Computed values

TiGe in F-43m by PBE -> volume 24.9 Å³/atom
Hg2STe in P3m1 by PBE+D3 -> volume 30.7 Å³/atom
ZnCdSSe in Pm, +2% uniaxial strain along [010] by r2SCAN -> volume 24.1 Å³/atom
CoPtB2 in I-4m2, +1% (001) biaxial strain by RPBE -> volume 9.7 Å³/atom
CdGd2O4 in I4/mmm, at a pressure of 4 GPa by PBEsol -> volume 13.6 Å³/atom
LuNaO2 in I4_1/amd by PBE -> volume 12.9 Å³/atom
K2Hg3Sn2S8 in C2 by r2SCAN+D3(BJ) -> volume 27.3 Å³/atom; vs experiment: K2Hg3Sn2S8 (Aea2): volume 27.20 Å³/atom (293 K, diffraction)
SnSi3C2Ge2 in Pm by optB88-vdW -> volume 16.3 Å³/atom
NbLaSn2O6 in Fm-3m by PBEsol -> volume 15.6 Å³/atom
Mo3WS8 in Pmm2, -1% (010) biaxial strain by r2SCAN+D3(BJ) -> volume 17.6 Å³/atom
Zr2GeSiO8 in Cmmm by rigid-ion Morse (force field) -> volume 10.8 Å³/atom
Tl2Ag2SnS4 in Ibam by PBE -> volume 26.6 Å³/atom
AgYCs2F6 in Fm-3m, +3% (110) biaxial strain by WC -> volume 19.7 Å³/atom
Sr3MgO4 in P4/mmm by SevenNet-0 (machine-learned potential) -> volume 16.0 Å³/atom
CoMgO2 in R-3m, at a pressure of 4 GPa by SevenNet-l3i5 (machine-learned potential) -> volume 9.4 Å³/atom
Ge3N4 (germanium nitride) in P31c by PBEsol -> volume 12.4 Å³/atom
AlGaB2N4 in Pm by r2SCAN -> volume 8.4 Å³/atom
AlGaInSb3 in Imm2 by PW91 -> volume 32.5 Å³/atom
VTi3Si2Ge2 in Pmmm by r2SCAN -> volume 14.8 Å³/atom
HfSeS in P-3m1 by PBE+D3(BJ) -> volume 22.8 Å³/atom
Mn4ZnCoO8 in F-43m by PBE+U -> volume 11.2 Å³/atom
Cd4PbTe5 in C2/m by r2SCAN -> volume 29.3 Å³/atom
SnPr2Ge2 in P4/mbm by PBEsol -> volume 23.7 Å³/atom
wurtzite beryllium oxide by PET-OMAD-S+D3(BJ) (machine-learned potential) -> volume 6.8 Å³/atom; vs experiment: volume 6.90 Å³/atom (diffraction)
SiC in P-6m2, +3.6% biaxial strain in the (0001) plane by GFN1-xTB (tight binding) -> volume 16.8 Å³/atom; vs experiment: unstrained SiC (51-layer polytype, R3m): volume 10.34 Å³/atom (diffraction)
V2SiGe in Pmmm by LDA -> volume 13.0 Å³/atom
AlYIn2N4 in P3m1, +2.25% (0001) biaxial strain by PET-OMAD-S (machine-learned potential) -> volume 15.2 Å³/atom
Hf5ZrN6 in P-6m2 by PBE -> volume 11.8 Å³/atom
Co2P (dicobalt phosphide) in Fm-3m, +2.25% (001) biaxial strain by PET-OMat-S (machine-learned potential) -> volume 11.8 Å³/atom; vs experiment: unstrained Co2P (Pnma): volume 10.92 Å³/atom (diffraction)
orthorhombic nickel germanide in Pnma by LDA -> volume 12.7 Å³/atom; vs experiment: volume 13.40 Å³/atom (diffraction)
PdIrTi2Si4 in Pm, uniaxially strained by -0.75% along [010] by PBE -> volume 14.7 Å³/atom
Ti3CN2 in P-3m1 by PET-OMAD-S (machine-learned potential) -> volume 9.5 Å³/atom